DFT results

linear response in r2SCAN gives tetragonal Ti2Nb7Ag3Cd4 (P4/mmm, No. 123) (spin-orbit: if heavy) an electron-phonon interaction constant λ of 1.12.
the Boltzmann equation for a metal (on r2SCAN's electron-phonon coupling, with PBEsol's spin-orbit correction) gives rhombohedral LaYSbTe (R3m, No. 160) (spin-orbit: if heavy) a resistivity due to electron-phonon scattering at room temperature of 22.49 μΩ·cm, a ρph(300 K) along the best-conducting direction (r2SCAN, SOC-corrected where applicable) of 21.95 μΩ·cm, a ratio of worst-direction to best-direction resistivity in r2SCAN, after any SOC correction of 1.04, a conduction-electron mean free path at room temperature calculated with r2SCAN plus any correction for spin-orbit interaction of 9.4 nm, an electron Drude lifetime τD at room temperature from r2SCAN, with spin–orbit correction if any of 13.3 fs and a r2SCAN resistivity of a square wire of width 8 nm at room temperature, including any spin-orbit correction of 51.2 μΩ·cm.
r2SCANh predicts that Ti2PoO6 (P-1) has an E_form of -2.61 eV per atom.
an independent-particle absorption spectrum (r2SCAN, shifted to HSE06's gap) predicts that Ca2Hf5O12 (P1) has a theoretical blueshift of the optical absorption onset from the electronic band gap of 0.14 eV, a double refraction for 589 nm light of 0.045 and a refractive index at 589 nm of 2.01.
r2SCAN+D4 gives trigonal Cd2Te3I4 (P-3m1, No. 164) a density of 5.69 g/cc and an energy relative to competing phases of 37 meV atom⁻¹.
r2SCAN+rVV10 predicts that Hf2BeGeTe (P-6m2) has a mean atomic volume of 18.1 Å³/atom.
r2SCAN with the gap of HSE06, with independent particles predicts that cubic CdRh2O4 (Fd-3m, No. 227) has a film extinction coefficient at 365 nm of 0.61 and a 365 nm refractive index (RI) of the film of 2.92.
HSE06 predicts that rock-salt magnesium monosulfide (Fm-3m, No. 225) (temperature: 300) has a c-axis κl at room temperature obtained by solving the BTE at the HSE06 level of 15.76 W m-1 K-1.
HSE06 predicts that chalcopyrite cadmium germanium diphosphide (I-42d, No. 122) has a theoretical min. direct gap of 1.68 eV and a density of 4.56 g/cc. Experimentally, it has a band gap of 1.72 eV and a density of 4.48 g/cm³ (chalcopyrite).
AMSET without the carriers' screening of phonons (r2SCAN's bands fitted to HSE06's, with spin-orbit coupling) predicts that tetragonal Sr10Au5Bi2Sb3 (I4/mmm, No. 139) (temperature: 600, bands: hse06, carriers: electrons, doping: 19) has a relative contribution of polar optical phonons to electron scattering in the pure crystal at 600 K of 87 %, a polar optical phonon scattering rate of electrons in the pure crystal at 600 K of 38.2 per ps and an n-type Seebeck coefficient S (10¹⁹ cm⁻³, 600 K, AMSET) of -376 μV/K.
HSE06 gives cubic ordered Ba1.875Sr0.125BiAlO6 (F-43m, No. 216) a theoretical bandgap energy of 1.23 eV.
r²SCAN gives C-type yttrium sesquioxide a theoretical min. direct gap of 4.70 eV. As measured, it has a band gap of 5.5 eV (bixbyite).
r²SCAN gives orthorhombic Ta4WRu (Cmmm, No. 65) a net magnetization of 0.00 Bohr magnetons per atom.
Boltzmann equation in r2SCAN+U predicts that rhombohedral LiMoO2 (R-3m, No. 166) (temperature: 300) has a r2SCAN+U average phonon linewidth-to-frequency ratio at room temperature of 3.6 % and an off-diagonal share of the phonon thermal conductivity at room temperature in an r2SCAN+U BTE calculation of 4.45 %.
HSE06 gives half-Heusler LaPdBi a theoretical min. direct gap of 0.85 eV.
r²SCAN predicts that monoclinic TlCu3S2 (P21/c, No. 14) has an E_form of -0.29 eV per atom. When TlCu3S2 (C2/m) is measured, the formation enthalpy is -159.2 kJ/mol (298 K, EMF).